Calculated properties

| Crystal | Symmetry | Case | experimental value | Theory | Remark | Result |
|---|---|---|---|---|---|---|
| X2 phase Y2SiO5 | - | - | volume 13.83 Å³/atom (diffraction) | r²SCANh | - | volume 13.3 Å³ per atom |
| CuN3 | I41/a | - | - | revPBE+D3 | of the electrons alone, at long wavelengths | refractive index 2.52; birefringence 1.02 |
| rock-salt EuSe | - | - | a = 6.191 Å | DFT-PBE | - | lattice constant a 6.097 Å |
| spinel Sn3N4 | Fd-3m | - | - | vdW-DF2 | - | volume 14.6 Å³ per atom |
| ThOS | P4/nmm | - | volume 17.62 Å³/atom (100 K, diffraction) | r²SCAN+rVV10 | - | volume 17.7 Å³ per atom |
| huntite-type GdFe3(BO3)4 | - | - | volume 9.87 Å³/atom (297 K, diffraction) | DFT (LDA) | - | volume 9.6 Å³ per atom |
| chalcopyrite CdSnP2 | - | on the r2SCAN+rVV10 structure | band gap 1.17 eV (chalcopyrite, direct, lowest interband transition A) | G0W0@HSE06 | - | calculated least direct gap 1.33 eV |
| L12 ThRh3 | - | - | volume 17.82 Å³/atom (diffraction) | DFT-PBEsol | - | volume 16.9 Å³ per atom |
| MgAl2O4 spinel | - | - | - | DFT-r2SCAN | - | calculated least direct gap 6.24 eV |
| matlockite-type BiOI | - | - | a = 3.99, c = 9.14 Å (PbFCl type) | r²SCAN+rVV10 | - | lattice constant a 3.991 Å; lattice constant c 9.240 Å |
| B3 AlP | - | - | zone-centre TO phonon 54.5 meV (zincblende) | revPBE+D3 | - | TO phonon at Γ 453 cm⁻¹ |
| VOCl | Pmmn | - | - | PBE+U | in its own antiferromagnetic order | net moment 0.00 μB per atom |
| Cs2ZnGe3Te8 | P212121 | - | a = 8.134, b = 13.114, c = 18.826 Å (293 K, diffraction, on the paper's own axes) | SCAN | - | lattice constant a 8.213 Å; lattice constant b 13.429 Å; lattice constant c 18.928 Å |
| rock-salt EuO | - | - | Debye temperature 353 K | revPBE | - | longitudinal speed of sound 4.46 km/s; transverse speed of sound 2.65 km/s; Debye temperature 341 K |
| CaTiSiO5 | C2/c | - | CaTiSiO5 (sphene): formation enthalpy -2603 kJ/mol, or -3.3718 eV/atom (298.15 K) | HSEsol | - | energy of formation -3.27 eV per atom |
| intermetallic Y5Pb3 | P63/mcm | - | formation enthalpy -518.4 kJ/mol (high-temperature direct synthesis calorimetry) | LAK | - | energy of formation -0.60 eV per atom |
| chalcopyrite ZnGeP2 | I-42d | - | a = 5.463, c = 10.74 Å (chalcopyrite, 298 K) | optB88-vdW | - | lattice constant a 5.497 Å; lattice constant c 10.835 Å |
| Li3NiCoMnO6 | C2 | - | - | DFT-PBEsol | - | highest phonon at Γ with LO-TO splitting 622 cm⁻¹ |
| alpha-BiB3O6 | C2 | - | static permittivity 13.8 (α, single crystal, 298 K, eps33 component, constant stress, impedance method) | r²SCAN+rVV10 | - | static permittivity 9.2 |
| Tl4Nb2S11 | P-1 | on the r2SCAN+rVV10 structure | - | r²SCAN+DMFT at 600 K with a fixed double counting, paramagnetic | - | calculated band gap 1.60 eV |
| tetragonal KBH4 | - | - | volume 12.01 Å³/atom (diffraction) | DFT-PBEsol | - | volume 11.7 Å³ per atom |
| orthorhombic OsB2 | Pmmn | - | a = 4.684, b = 2.871, c = 4.075 Å (on the paper's own axes) | optB88-vdW | - | lattice constant a 2.894 Å; lattice constant b 4.708 Å; lattice constant c 4.102 Å |
| orthorhombic GeS2 | Fdd2 | - | GeS2 (phase not stated): formation enthalpy -125.4 kJ/mol (298 K) | r²SCAN+rVV10 | - | energy of formation -0.39 eV per atom |
| covellite CuS | P63/mmc | - | formation enthalpy -53.1 kJ/mol (covellite, 298.15 K) | PBE+D3 | - | energy of formation -0.19 eV per atom |
| Li2Mo2O5(SeO3)2 | Pmn21 | - | - | DFT-HSE06 | - | energy of formation -1.59 eV per atom |
| Nb3Au | Pm-3n | - | a = 5.203 Å | r²SCAN0 | - | lattice constant a 5.202 Å |
| rock-salt AgCl | Fm-3m | on the r2SCAN structure | band gap 3.2 eV (rock-salt, 300 K, indirect) | DFT-HSE06 | - | calculated band gap 2.42 eV |
| zabuyelite (Li2CO3) | C2/c | - | optical gap 7.5 eV (roughly, between 7.1 and 7.6 eV by the onset's assumed shape, at 295 K, by reflection electron energy loss spectroscopy) | r²SCAN0 | - | calculated band gap 8.53 eV |
| LuNi2B2C | I4/mmm | - | C11 293.9 GPa (77 K, ultrasonic phase method), C12 163.4 GPa (77 K, ultrasonic phase method) | RPBE | - | isotropic shear modulus 72.1 GPa; isotropic Young's modulus 191 GPa; isotropic Poisson's ratio 0.322; elastic constant C11 263 GPa; elastic constant C12 146 GPa; elastic constant C13 122 GPa |
| pyrite-type RuSe2 | - | - | formation enthalpy -38.6 kcal/mol, or -0.558 eV/atom (298 K) | DFT-PBEsol | - | energy of formation -0.49 eV per atom |
| antifluorite Li2Te | - | - | - | rev-vdW-DF2 | - | calculated least direct gap 3.16 eV |
| AlB2-type ZrB2 | P6/mmm | - | shear modulus 225 GPa (ceramic), Young's modulus 489 GPa, Poisson's ratio 0.14 (298 K), C11 568 GPa (hexagonal), C12 57 GPa (hexagonal), C13 120.5 GPa (single crystal, 300 K) | revPBE+D3 | - | isotropic shear modulus 254 GPa; isotropic Young's modulus 572 GPa; isotropic Poisson's ratio 0.126; elastic constant C11 606 GPa; elastic constant C12 50.8 GPa; elastic constant C13 130 GPa |